Simulation summary

Q: What does PET-OMAD-S (machine-learned potential) give for ordered Hf0.5Zr0.5N (P4/mmm)?
A: The polycrystalline shear modulus in the Voigt-Reuss-Hill approximation is 145.6 GPa, the modulus of elasticity (Hill average) is 366.9 GPa, the highest phonon frequency at q = 0 for the cell used in the calculation is 524.6 cm⁻¹, the energy relative to the composition-weighted average of ZrN and HfN in their Fm-3m forms is -0.835 meV atom⁻¹, the Poisson's ratio from the Hill-averaged bulk and shear moduli is 0.260 and the speed of sound (longitudinal, polycrystalline) is 6.483 km/s.

Task: estimate the PBEsol result for Hf2ZrC3 (P-3m1) (on the lattice of Hf2TiC3).
Answer: ρab (phonon-limited, 300 K) 10.62 μΩ cm, ρph(300 K) along c 10.01 μΩ cm, total EPC strength λ 0.145 and 300 K electron mean free path 31.63 nm

Task: estimate the PET-OMat-S (machine-learned potential) result for TiCuAg2 (P3m1).
Answer: ΔHf 0.07 eV per atom

Task: estimate the PET-OMAD-S (machine-learned potential) result for Pd3AgMg4Sb4 (P-43m).
Answer: volume per atom 21.0 A^3/atom

Q: What does PBEsol give for NaYS2 (R-3m) (at 0.5 GPa)?
A: The volume per atom is 21.8 A^3/atom.
In experiments on NaYS2 (R-3m) at ambient pressure, the volume is 22.49 Å³/atom (302 K, diffraction).

Task: estimate the SevenNet-0 (machine-learned potential) result for merenskyite (palladium ditelluride) (remark: without LO-TO splitting).
Answer: highest-frequency Γ mode without LO–TO splitting 122 cm⁻¹

Q: What does RPBE give for AuLuGe (P63mc)?
A: The theoretical bandgap energy is 0.00 eV.

Q: What does PW91 give for fluorite-type PtGa2 (Fm-3m)?
A: The volume per atom is 18.3 A^3/atom.
When it is measured, the volume is 17.21 Å³/atom (diffraction).

Q: What does PBEsol give for tetragonal magnesium fluoride (remark: doubtful; without LO-TO splitting)?
A: The highest-frequency Γ mode without LO–TO splitting is 501 cm⁻¹.
Measurements on it find a highest zone-centre phonon of 511.2 cm⁻¹ (rutile, single crystal, 300 K, Raman spectroscopy).

Q: What does PBEsol give for ZnSiN2 (zinc silicon nitride) (P3m1) (-1% biaxial strain in the (0001) plane)?
A: The volume per atom is 10.3 A^3/atom.

Task: estimate the PBE result for KH (Fm-3m).
Answer: highest phonon frequency at q = 0 for the cell used in the calculation 642.8 cm⁻¹

Q: What does PBEsol give for B2AsSb (P-4m2) (-2.25% biaxial strain in the (001) plane) (remark: without LO-TO splitting)?
A: The highest-frequency Γ mode without LO–TO splitting is 700 cm⁻¹.

Q: What does LDA give for Mg3Li5 (Cmmm)?
A: The ΔHf is -0.06 eV per atom.

Q: What does PBEsol give for SnO2 (tin dioxide) (I-42d)?
A: The volume per atom is 21.9 A^3/atom.
As measured, SnO2 (P42/mnm) has a volume of 11.92 Å³/atom (diffraction).

Q: What does PBE give for AlTiN2 (P4/nmm) (remark: doubtful: it includes the strain energy of another functional's geometry)?
A: The ΔHf is -1.66 eV per atom.

Task: estimate the optB88-vdW result for ordered Ga0.5Al0.5N (P4/mmm) (-3% uniaxial strain along [001]).
Answer: volume per atom 9.1 A^3/atom

Q: What does PET-OMAD-S (machine-learned potential) give for cubic dicalcium germanide?
A: The volume per atom is 30.0 A^3/atom.
Measurements on Ca2Ge (P63mc) find a volume of 31.39 Å³/atom (diffraction).

Q: What does PBE give for LiTiTe2 (P-3m1)?
A: The DOS within ~0.2 eV of EF is 0.454 states/eV per atom, the mean Fermi speed is 2.921 10⁵ m/s, the spin polarization near the Fermi level is 23.81 % and the largest atomic spin magnetic moment is 0.946 μ_B.

Task: estimate the PBEsol result for half-Heusler MgNiSb (F-43m).
Answer: cell parameter a 6.012 Å, density 6.260 g/cm³, average nearest-neighbour interatomic distance 2.603 Å and mean interatomic distance between nickel and its 8 nearest neighbouring atoms 2.603 Å
Experimentally, it has a = 6.048 Å (cubic fluorite-like).

Task: estimate the PBE+D4 result for cubic perovskite RbMgF3 (Pm-3m).
Answer: theoretical bandgap energy 6.80 eV

Task: estimate the LDA result for half-Heusler PdScSb.
Answer: volume per atom 20.1 A^3/atom

Q: What does HSE06@PBE give for CaC2-type barium peroxide (at 5 GPa)?
A: The theoretical minimum direct band gap is 3.870 eV.

Task: estimate the PET-MAD-S 1.6 (machine-learned potential) result for ZnGeN2 (zinc germanium nitride) (R-3m).
Answer: polycrystalline shear modulus in the Voigt-Reuss-Hill approximation 102.4 GPa, modulus of elasticity (Hill average) 265.7 GPa, C11 444.3 GPa, C12 151.4 GPa, C13 86.42 GPa and C33 432.9 GPa

Task: estimate the PBEsol result for TiN (titanium nitride) (+0.5% biaxial strain in the (110) plane).
Answer: DOS within ~0.2 eV of EF 0.408 states/eV per atom, mean Fermi speed 7.233 10⁵ m/s, direction-averaged Drude plasma frequency 7.855 eV, direction-averaged ρλ 6.019 10⁻¹⁶ Ω m², ΔE vs. the undeformed cell 0.871 meV atom⁻¹ and direction-averaged in-plane stress σip (positive for tension) 3.026 GPa
Experiment gives unstrained TiN (Fm-3m) a plasma energy of 7 eV.

Task: estimate the r2SCAN result for Cu2BaAs2 (I4/mmm).
Answer: DOS within ~0.2 eV of EF 0.458 states/eV per atom

Q: What does PET-OMAD-S (machine-learned potential) give for ZnHgCdTe3 (P3m1)?
A: The ΔHf is -0.29 eV per atom.

Q: What does r2SCAN+SOC give for SnInAg (R3m) (remark: doubtful: it includes the strain energy of another functional's geometry)?
A: The ΔHf is 0.13 eV per atom.

Task: estimate the LDA result for Li2CN2 (lithium cyanamide) (I4/mmm).
Answer: CBM effective mass 0.70 m_0

Q: What does PBE give for SnGe4Pb (I-4m2)?
A: The DOS within ~0.2 eV of EF is 0.125 states/eV per atom.

Q: What does PET-OMAD-S (machine-learned potential) give for GaP (gallium phosphide) (+1.6% biaxial strain in the (001) plane)?
A: The ΔE vs. the undeformed cell is 3.637 meV atom⁻¹ and the direction-averaged in-plane stress σip (positive for tension) is 1.823 GPa.

Q: What does PET-OMat-S (machine-learned potential) give for Pd2AgSn (P-6m2)?
A: The volume per atom is 20.0 A^3/atom.

Task: estimate the HSE06 result for rock-salt CaTe (Fm-3m) (at 4 GPa).
Answer: theoretical bandgap energy 1.95 eV
Experimentally, CaTe (Fm-3m) at ambient pressure has an optical gap of 4.1 eV.